Calculated properties

r²SCAN run on IrRh2Pt (P4/mmm), Au substituting for Rh, 1 in 16 finished: unit-cell parameter a = 2.720 Å, length of lattice vector c = 7.754 Å, mean distance between the dopant and its 12 nearest neighbours = 2.767 Å, change in average atomic volume = 0.803 %
PBEsol run on V3GaC (Cmcm), (110) surface, 11.3 Å film finished: N(E) within ~0.2 eV of E_F = 0.783 states/eV per atom
PBEsol run on BaSr2Fe2O6 (I4/mmm), (101) surface, 7.6 Å film (remark: not the ground state) finished: N(E) within ~0.2 eV of E_F = 0.323 states/eV per atom, electron spin polarization in an energy window around E_F = -71.59 %, highest spin magnetic moment among all atomic sites = 3.449 μB
r²SCAN run on Ba2N2F (C2/c), (010) surface, 4.1 Å film finished: electron work function = 1.18 eV
PBEsol run on Cr5Ge3C (P63/mcm), B substituting for C, 16.7% B finished: N(E) within ~0.4 eV of E_F = 0.957 states/eV per atom, electron spin polarization in an energy window around E_F = -0.45 %, net spin magnetisation per cell = 20.25 μB, highest spin magnetic moment among all atomic sites = 0.728 μB
r2SCAN+D3(BJ) run on trigonal GaAl5As5Sb (P3m1), As_Al[0] (site 1 of 5), periodic cell with 48 atoms finished: net spin magnetisation per cell = 0.000 μB, highest spin magnetic moment among all atomic sites = 0.000 μB
PBEsol+D3(BJ) run on vacancy-ordered double perovskite Rb2SnCl6, K-on-Rb substitution, 1 in 8 finished: calculated largest eigenvalue gap in the neighborhood of the Fermi level = 2.346 eV, calculated energy gap between occupied and unoccupied states = 2.346 eV [measured: undoped Rb2SnCl6 (Fm-3m): optical gap 4.42 eV (powder, diffuse reflectance)]
r²SCAN run on Pd2Au5Ag (Pbam), neutral Pd vacancy, 32-atom cell finished: N(E) within ~0.4 eV of E_F = 0.301 states/eV per atom
PBEsol run on hexagonal TiMo7N8 (P-6m2) finished: bulk elastic modulus = 368 GPa
HSE06 run on Rh5Cu (C2/m), (100) surface, 11.9 Å film finished: electron work function = 4.27 eV
r2SCAN+D3(BJ)-ATM run on tetragonal RbK2PtO4 (I-4m2), (100) face, 6.3 Å thin film (remark: doubtful: it includes the strain energy of another functional's geometry) finished: surface energy σ = 0.59 J m⁻²
SevenNet-l3i5 (machine-learned potential) run on Sr2Si2S3O3 (Fmmm) finished: Debye temperature from elastic constants = 516.5 K
HSE06 run on hexagonal TaMo2C (P6_3/mmc) finished: N(E) within ~0.2 eV of E_F = 0.570 states/eV per atom
MS-PBEl run on HfWO4 (I41md), (110) surface, 9.6 Å film (remark: doubtful: it includes the strain energy of another functional's geometry) finished: surface energy σ = 1.09 J m⁻²
r²SCAN run on tetragonal BaMn2Ge2 (I4/mmm) (remark: doubtful: it includes the strain energy of another functional's geometry) finished: heat of formation = -0.33 eV/atom
rev-vdW-DF2 run on trigonal Hf3Ta2S5Se5 (P3m1), V_Hf[0] (next to 3 S and 3 Se), periodic cell with 45 atoms finished: N(E) within ~0.4 eV of E_F = 0.375 states/eV per atom
r²SCAN run on rhombohedral Mg3MoO6 (R3), V_Mo[0], periodic cell with 70 atoms finished: net spin magnetisation per cell = 6 μB, highest spin magnetic moment among all atomic sites = 0.828 μB
PBEsol run on hexagonal La6IrSn2 (P-62m), (10-10) face, 22.0 Å thin film finished: electron work function = 2.67 eV
SevenNet-0 (machine-learned potential) run on orthorhombic ordered Sr2.5Ca0.5Sn5 (Amm2) finished: G_H = 7.52 GPa, VRH Young's modulus = 20.71 GPa, highest phonon frequency at q = 0 for the cell used in the calculation = 130.4 1/cm, mixing enthalpy with respect to Cmcm Sr3Sn5 and Cmcm Ca3Sn5 = 2.101 meV per atom, Poisson's ratio (Hill) = 0.377, longitudinal sound speed in the polycrystalline material = 2.637 km/s
r2SCAN+D3(BJ) run on monoclinic Ta2ReS5Se (Cm), S_Se[0], periodic cell with 36 atoms finished: average outward breathing displacement of the defect's nearest neighbours = -0.018 Å, largest displacement of a host atom = 0.042 Å
r²SCAN run on monoclinic MgCd2SSe2 (Cm), Te_Se (site 4 of 4), 1 of 12 replaced finished: unit-cell parameter a = 15.66 Å, cell parameter along the b axis = 4.256 Å, length of lattice vector c = 10.11 Å, mean distance between the dopant and its 4 nearest neighbours = 2.769 Å, change in average atomic volume = 1.280 %
PBEsol run on orthorhombic CoAsO4 (Imma), (110) face, 6.0 Å thin film finished: VBM depth below vacuum = 5.97 eV
HSE06 run on cubic Nb3Cr (Fm-3m), (110) face, 9.0 Å thin film (remark: doubtful: it includes the strain energy of another functional's geometry) finished: surface energy σ = 2.37 J m⁻²
MS-B86bl run on Nb3SeS (Cmcm) (remark: doubtful: it includes the strain energy of another functional's geometry) finished: heat of formation = -0.64 eV/atom
LDA run on ScV2B6 (P6/mmm), (10-10) surface, 18.1 Å film (remark: doubtful: it includes the strain energy of another functional's geometry) finished: surface energy σ = 4.52 J m⁻²
SevenNet-0 (machine-learned potential) run on Pt5PdSe12 (C2/m), neutral Pt interstitial, 36-atom cell, from the pure elements (remark: doubtful: it includes the strain energy of another functional's geometry) finished: formation energy E_f = -0.24 eV
HSE06 run on orthorhombic ScNbB3 (Cmcm) finished: calculated electronic band gap = 0.00 eV
r2SCAN+rVV10 run on cubic ordered Mn3Ge0.5Si0.5 (Pm-3) (remark: doubtful: the run may have ended in a false, metastable or unconverged electronic or spin state) finished: atomic volume = 11.6 Å3/atom
PBEsol+DMFT run on rhombohedral NiTeS2 (R-3m), V_Te[0], periodic cell with 28 atoms finished: largest persistent d-electron local moment in the paramagnet = 0.276 μB, largest instantaneous d-electron local moment = 1.139 μB
PBEsol run on CaCu2Al (P63/mmc) finished: N(E) within ~0.2 eV of E_F = 0.444 states/eV per atom
rev-vdW-DF2 run on Ta3W3Al2 (R32) finished: N(E) within ~0.4 eV of E_F = 0.885 states/eV per atom
r²SCAN run on hexagonal Ru2B3 (P6_3/mmc), Ga_B (3-fold site), doped with 4.17% gallium finished: unit-cell parameter a = 2.935 Å, length of lattice vector c = 12.87 Å, mean distance between the dopant and its 3 nearest neighbours = 2.048 Å, change in average atomic volume = 2.631 %